{"compound": "Sn2GeSi", "space_group": "P-6m2", "method": "HSE12s", "computed band gap [eV]": 0.43}
{"compound": "Fe3RuPt8", "space_group": "C2/m", "method": "PBEsol+DMFT", "remark": "not the ground state", "computed band gap [eV]": 0.00}
{"compound": "WPtAg", "space_group": "P4/nmm", "system": "+2.4% biaxial strain in the (001) plane", "method": "TM", "computed band gap [eV]": 0.00}
{"compound": "LuSeCl", "space_group": "F-43m", "method": "DD-r2SCANH", "computed band gap [eV]": 3.51}
{"compound": "MgCd3SeTe3", "space_group": "Pmm2", "system": "+2% axial strain in the [010] direction", "method": "hybrid DFT (HSE06)", "computed band gap [eV]": 1.73}
{"compound": "Hf2WNi", "space_group": "P4/mmm", "system": "same cell size and shape as Ti2WNi", "method": "hybrid DFT (HSE06)", "computed band gap [eV]": 0.00}
{"compound": "InAl3BSb5", "space_group": "R3m", "method": "hybrid DFT (HSE06)", "computed band gap [eV]": 0.00}
{"compound": "RhSn2", "space_group": "I4/mcm", "system": "(110) plane strained biaxially by +3%", "method": "WC", "computed band gap [eV]": 0.00, "experiment": "unstrained RhSn2 (C16, I4/mcm): band gap 0 eV (a metal, no gap)"}
{"compound": "NaGeAs", "space_group": "P63mc", "method": "r2SCAN+D3(BJ)", "computed band gap [eV]": 0.52}
{"compound": "CaZr2Ir2", "space_group": "Fmmm", "method": "HSE12s", "computed band gap [eV]": 0.00}
{"compound": "LiZrNO", "space_group": "Pmmn", "method": "hybrid DFT (HSE06)", "computed band gap [eV]": 2.90}
{"compound": "kesterite Ag2ZnSiSe4", "method": "MS-PBEl", "computed band gap [eV]": 1.18}
{"compound": "CsTlY2Se4", "space_group": "P-6m2", "method": "hybrid DFT (HSE06)", "computed band gap [eV]": 2.34}
{"compound": "NaMnSb", "space_group": "P4/nmm", "method": "hybrid DFT (HSE06)", "computed band gap [eV]": 1.72}
{"compound": "In2Ga2Se3Te", "space_group": "Cm", "system": "(100) plane strained biaxially by -1%", "method": "DFT-LDA", "computed band gap [eV]": 0.40}
{"compound": "ScLaO3", "space_group": "C2/c", "method": "DSH", "computed band gap [eV]": 6.79, "experiment": "ScLaO3 (Pnma): band gap 6.0 eV (onset of optical conductivity)"}
{"compound": "K2HOCl", "space_group": "P21/m", "system": "[001] axis strained by +2%, remaining dimensions unchanged", "method": "sX-LDA", "computed band gap [eV]": 4.97}
{"compound": "Cu2AlBSe4", "space_group": "I-4", "system": "-1.5% axial strain in the [001] direction", "method": "DFT (PBEsol)", "computed band gap [eV]": 1.40}
{"compound": "In2SnPb", "space_group": "I-4m2", "system": "+2% axial strain in the [010] direction", "method": "DFT (r2SCAN)", "computed band gap [eV]": 0.00}
{"compound": "Sb2SO6", "space_group": "C2/c", "method": "BLYP", "computed band gap [eV]": 3.32}
{"compound": "CdHg2Zn2Se5", "space_group": "I-4m2", "method": "DSH", "computed band gap [eV]": 1.19}
{"compound": "LiTlZrF6", "space_group": "P312", "system": "same cell size and shape as LiTlTiF6", "method": "hybrid DFT (HSE06)", "computed band gap [eV]": 6.61}
{"compound": "Mg4ZnO5", "space_group": "R3m", "method": "hybrid DFT (HSE06)", "computed band gap [eV]": 3.85}
{"compound": "HfSnGe2O8", "space_group": "I-4", "method": "mBJ", "computed band gap [eV]": 4.26}